GeSn₂N₄ (I4̄2d, tetragonal), P = 4 GPa / LDA / volume: 12.3 Å³ per atom
SiO2 (C2221), +2% biaxial strain in the (001) plane / CHGNet 0.3.0 (machine-learned potential) / volume: 16.6 Å³ per atom [measured: unstrained SiO2 (C2221): volume = 15.08 Å³/atom (diffraction)]
SnTiC₂ (R3̄m, rhombohedral) / revPBE / volume: 12.1 Å³ per atom
Ti₃Nb₂VN₆ (Amm2, orthorhombic), +3% (001) biaxial strain / PET-OMat-S (machine-learned potential) / volume: 10.3 Å³ per atom